Simulation summary

Formula & Symmetry & System & Theory & Remark & Cell volume per atom [A^3/atom] & experiment \\
\hline
O9 Ru1 Sr3 Ti1 Zr1 & P3m1, #156 & -1.6% uniaxial strain parallel to [0001] & DFT-PBEsol & - & 12.4 & - \\
cubic perovskite SrVO$_{3}$ & - & biaxially strained by +1% in the (111) plane & DFT-PBEsol & - & 11.2 & unstrained SrVO3 (Pm-3m): volume = 11.35 Å³/atom (diffraction) \\
MnFeO2 & I41/amd & - & MACE-MPA-0 (machine-learned potential) & doubtful: it relaxed to a cell whose proportions differ from the given one's by over 8% & 11.5 & - \\
Ba2 O6 Sn1 Ti1 & P4/mmm, #123 & - & AM05 & - & 13.3 & - \\
O2 Sn1 & I4/mmm, #139 & - & DFT-PBEsol & - & 29.4 & O2 Sn1 (P42/mnm): volume = 11.92 Å³/atom (diffraction) \\
Ag2 B2 Mn2 O7 & P$\bar{3}$1c, #163 & - & PBE+U & - & 13.3 & - \\
Ag5 In1 & Pmm2, #25 & - & PET-OMat-S (machine-learned potential) & - & 18.8 & - \\
Mo1 Se4 W1 & P$\bar{6}$m2, #187 & -1.5% uniaxial strain parallel to [0001] & DFT (LDA) & - & 19.1 & - \\
Ag1 In1 & R$\bar{3}$m, #166 & - & MACE-MPA-0 (machine-learned potential) & - & 21.6 & - \\
Nb1 O4 V1 & Cmmm, #65 & biaxially strained by -1% in the (010) plane & SevenNet-l3i5 (machine-learned potential) & - & 11.5 & - \\
Ge1 Si1 & I$\bar{4}$m2, #119 & - & WC & - & 17.1 & - \\
Al1 N4 Sc3 & Pm$\bar{3}$m, #221 & - & PET-OMAD-S (machine-learned potential) & - & 10.6 & - \\